HSE06+D3 run on hexagonal FeGe in P6/mmm finished: net magnetic moment μ = 1.3 Bohr magnetons per atom [observed: FeGe (cubic B20, P213): saturation moment per atom 0.5 μB]